Calculated properties

Sc3Pd2Ni (P4/mmm) by DFT-HSE06 => formation energy -0.87 eV/atom
orthorhombic AgAsSe (No. 62) by PET-MAD-S 1.6 (machine-learned potential) => formation energy -0.08 eV/atom
cubic VAlO4 (No. 216) by PBEsol+U => compression modulus 99 GPa
Ta2CrIr (P4/mmm), at 16 GPa by DFT-r2SCAN (remark: without LO-TO splitting) => ω_max(Γ) 305 1/cm
NaMoAl2F6 (Fm-3m) by HISS => calculated E_g 3.25 eV
tetragonal V2LuLaO8 (No. 119) by DFT-PBEsol => calculated E_g 2.95 eV
monoclinic ZnAg2GeS3Se (No. 8) by DFT-PBEsol (remark: without LO-TO splitting) => ω_max(Γ) 360 1/cm
MgGeO3 (R32), on the lattice of MgSiO3 by evGW@r2SCAN => calculated E_g 7.81 eV [experiment: unstrained MgGeO3 (Pbca): optical gap 5.68 eV (polycrystal, 295 K, diffuse reflectance)]
cubic MgSrCs2Br6 (No. 225) by AM05+U => ν_VRH 0.286, polycrystalline longitudinal sound velocity 2.955 km s⁻¹, polycrystalline transverse sound velocity 1.618 km s⁻¹, Debye temperature derived from elastic moduli 162.2 K
monoclinic VH4O2Br2 (No. 12) by rMS-RPBEl (remark: not the ground state) => atomic volume 17.1 Å³/atom
trigonal Ag2LaSrSb2 (No. 164), cell parameters taken from SrLaPd2Sb2 by DFT-HSE06 => calculated E_g 0.00 eV
wurtzite BeO (P63mc) by PET-OMAD-S (machine-learned potential) => elastic constant C44 122.2 GPa, ν_VRH 0.221, polycrystalline longitudinal sound velocity 11.52 km s⁻¹, polycrystalline transverse sound velocity 6.889 km s⁻¹, Debye temperature derived from elastic moduli 1193 K [experiment: C44 153 GPa (bromellite, 298 K), Poisson's ratio 0.26 (ceramic, 99.5% BeO), longitudinal speed of sound 11.54 km/s (ceramic, 5.6% voids), transverse speed of sound 7280 m/s (porosity 0.006), Debye temperature 1173 K]
Ge2SSe3 (Pm) by rVV10 => lowest q = 0 optical phonon frequency ν_opt (minus sign if imaginary) 67.91 1/cm
orthorhombic Pt3Cs2Se4 (No. 69) by DFT-r2SCAN => cell length a 6.678 angstrom, unit-cell edge length b 11.43 angstrom, unit cell dimension c 14.11 angstrom, mass density 7.197 g/cc, average nearest-neighbor distance 2.777 angstrom, mean interatomic distance between platinum and its 4 nearest neighbouring atoms 2.476 angstrom
SrTiO3 (R-3) by MS-B86bl => atomic volume 13.7 Å³/atom [experiment: SrTiO3 (Pm-3m): volume 11.85 Å³/atom (diffraction)]
trigonal Ga2BP3 (No. 156) by DFT-PBEsol => compression modulus 101 GPa